DFT results

monoclinic Ga2InN5Sc2 (space group C2/m, monoclinic) by DFT-r2SCAN → E_form -0.88 eV/atom
CsRb2MgCl5 (space group Immm) by DFT-PBEsol → lowest zone-center optical phonon frequency (negative if imaginary) 41.99 cm-1, average electronic part of the relative permittivity 2.621, mean long-wavelength refractive index 1.619
LaLi4Ag2 (space group I4/mmm) by DFT-HSE06 (remark: doubtful: it includes the strain energy of another functional's geometry) → E_form -0.05 eV/atom
monoclinic Sc2Te3 (space group C2/c, monoclinic) by DFT (LDA) → mean atomic volume 27.6 Å^3/atom; vs observed: Sc2Te3 (Fddd): volume = 29.41 Å³/atom (298 K, diffraction)